Simulation summary

With MACE-MPA-0 (machine-learned potential), we obtain for the point defect V(S)[0] (next to 1 Nb and 2 W) in a sheet of NbW2S6 (relative to the pure elements, supercell of 27 atoms) an E_form of 2.81 eV.
Calculations on the point defect V(Ir)[0] in IrO2 in P42/mnm, no. 136 (Ir-rich limit, 24-atom supercell) with r2SCAN meta-GGA yield an E_form of 3.93 eV.
With r2SCAN meta-GGA, we obtain for the point defect V(Hf)[0] in Hf2Zr2C3N in R-3m, no. 166 (32 atoms per supercell) an electronic density of states near the Fermi level (within about 0.4 eV) of 0.183 states/eV per atom.
Calculations on the (11-20) surface of Co2NiSi6 in P-3m1 (3.8 Å film) with GGA-PBEsol yield an E_surf of 1.78 J m⁻².
Calculations on Cs2PdCl6 in Fm-3m, no. 225 with GGA-PBEsol yield a crystal density of 3.700 g/cc, an avg. NN distance rNN of 2.602 angstrom, a lattice parameter a of 10.16 angstrom and a mean nearest-neighbour (NN) distance of cesium for a coordination number of 12 of 3.601 angstrom. Measurements on it find a = 10.16 Å (K2PtCl6 type).
Calculations on a zinc blende GaP(110) slab (film 9.6 angstroms in thickness) with GGA-PBEsol yield a computed band gap of 0.86 eV. Experiment gives GaP (F-43m) a band gap of 2.24 eV (p-type).
Calculations on Ga4As3Sb in Amm2, no. 38 with GGA-PBEsol yield a lattice parameter a of 4.102 angstrom, a lattice parameter b of 8.211 angstrom and a cell parameter along the c axis of 11.60 angstrom.
Calculations on a sheet of romarchite (SnO) (4-layer slab) with LDA (VWN) yield a computed band gap of 0.33 eV. In experiments on SnO (P4/nmm), the optical gap is 4.2 eV (nanostructure, 1 layer, electron energy-loss onset).
Calculations on delta-WN in P-6m2 with PW91 (remark: doubtful: it includes the strain energy of another functional's geometry) yield a formation energy of -0.30 eV/atom. As measured, it has a formation enthalpy of -24.5 kJ/mol (δ, WC-type, 298 K).
With r2SCAN meta-GGA, we obtain for a sheet of CrCl3 a total magnetic moment per atom of 0.75 μ_B/atom.
Calculations on the point defect Nb(Mo)[0] in NbMoS4 in P-6m2, no. 187 (24 atoms per supercell) with DFT-LDA (remark: doubtful) yield an electronic density of states near the Fermi level (within about 0.4 eV) of 0.483 states/eV per atom.
Calculations on a (10-10) film of PtSn (thickness ~7 Å, In replacing the outermost Sn atoms) with DFT-LDA yield an electronic density of states near the Fermi level (within about 0.2 eV) of 0.393 states/eV per atom.
With r2SCAN meta-GGA, we obtain for the point defect Bi(S) (site 2 of 4) in WMoSe2S2 in P3m1, no. 156 (1-in-12 replacement) (remark: doubtful: the moment doesn't fit the electron count, so bands are partly filled on this k-mesh) a computed largest eigenvalue gap in the neighborhood of the Fermi level of 0.263 eV and a computed electronic gap between occupied and empty levels of 0.000 eV. Experiment gives WMoSe2S2 (alloy, P63/mmc) an optical gap of 1.74 eV (nanostructure, UV-Vis absorbance).
Calculations on a sheet of TiZrTe4 in P2/m, no. 10 (1-layer) with rev-vdW-DF2 (remark: doubtful: the k-mesh, or the interpolation on it, may be too coarse) yield an electronic density of states near the Fermi level (within about 0.2 eV) of 0.323 states/eV per atom.
With PET-OMAD-S (machine-learned potential), we obtain for the point defect P(As) in Ni2Zn2SbAs in P4mm, no. 99 (1-in-4 replacement) a substitution energy E_sub of -0.02 eV.
Calculations on a Cd2SSe(11-20) slab in P3m1, no. 156 (film 8.6 angstroms in thickness) with HSE06@PBE yield a computed band gap of 2.46 eV.